First-principles data

Formula	Symmetry	System	Theory	Remark	top zone-centre optical mode [cm-1]	measured
B2NP	I-42d	-1% uniaxial strain parallel to [100]	PBEsol	without LO-TO splitting	933	-
Ti2Tl	I4/mmm	-	MACE-MPA-0 (machine-learned potential)	without LO-TO splitting	215	-
chalcopyrite MgSnP2	-	+2.4% uniaxial strain parallel to [110]	r2SCAN	without LO-TO splitting	358	-
α-Mg2C3	-	-	LDA	without LO-TO splitting	1779	-
In2Al2PSb3	P-4m2	-	HSE06	without LO-TO splitting	341	-
AlGaN2	R3m	biaxially strained by -1.6% in the (0001) plane	r2SCAN	without LO-TO splitting	817	-
CsAlH4	F-43m	-	LDA	without LO-TO splitting	1726	-
LiO	C2/m	-	PBEsol	without LO-TO splitting	874	LiO (P63/mmc): highest zone-centre phonon 790 cm⁻¹ (powder, Raman)
CsYSSe	R3m	-	PBEsol	without LO-TO splitting	249	-
MgO	P63mc	lattice parameters set to ZnO values	PBEsol	without LO-TO splitting	693	unstrained MgO (rocksalt, Fm-3m): highest zone-centre phonon 396.5 cm⁻¹ (single crystal, 295 K, infrared reflectance)
RhIn2	Fm-3m	-	BEEF-vdW	without LO-TO splitting	147	-
NaLaSe2	R-3m	-	r2SCAN+D3(BJ)	without LO-TO splitting	185	-
YZrSb2	R-3m	-	HSE06	without LO-TO splitting	202	-
LiYS2	P4/mmm	-	PBEsol	without LO-TO splitting	307	-
NbPtAl2	P4/mmm	-	SevenNet-l3i5 (machine-learned potential)	without LO-TO splitting	365	-
NiV	Pm-3m	-	vdW-DF2	without LO-TO splitting	149	-
Ruddlesden-Popper Rb3Cd2Cl7	-	-	SevenNet-0 (machine-learned potential)	without LO-TO splitting	209	-
Al3Cu2	I4/mmm	external pressure of 4 GPa	MACE-MPA-0 (machine-learned potential)	without LO-TO splitting	292	-
Sr3InO	Pm-3m	-	HSE06	without LO-TO splitting	219	-
ZrCu2Ga	Fm-3m	-0.75% uniaxial strain parallel to [111]	SevenNet-0 (machine-learned potential)	without LO-TO splitting	175	-
ZrRuCl6	P31m	-	rVV10	without LO-TO splitting	326	-
AlSCl	P3m1	uniaxial ε_[1-100] = +1.5%, ε_⊥ = 0	PET-OMAD-S+D3(BJ) (machine-learned potential)	without LO-TO splitting	568	-
V2CGe	R-3m	-	SevenNet-0 (machine-learned potential)	without LO-TO splitting	499	-
NiAs-type TiS	-	biaxially strained by -1.6% in the (10-10) plane	PBEsol	without LO-TO splitting	378	-
CsNaH4N2	Pm	-	PBEsol	without LO-TO splitting	3391	-
Nb10CrRe	I4/mmm	-	r2SCAN	without LO-TO splitting	248	-
VPt3	Pm-3m	uniaxial ε_[001] = +3%, ε_⊥ = 0	PBEsol	without LO-TO splitting	175	-
MoF3	R-3c	-	BLYP	not the ground state; without LO-TO splitting	533	-
Na3ClBr2	P-3m1	-	PBEsol	without LO-TO splitting	212	-
PdNi2Sn4	R-3m	-	PBEsol	without LO-TO splitting	218	-
CoGeSi	F-43m	-	MACE-MPA-0 (machine-learned potential)	without LO-TO splitting	285	-
In2AlP2Sb	P3m1	-	r2SCAN	without LO-TO splitting	424	-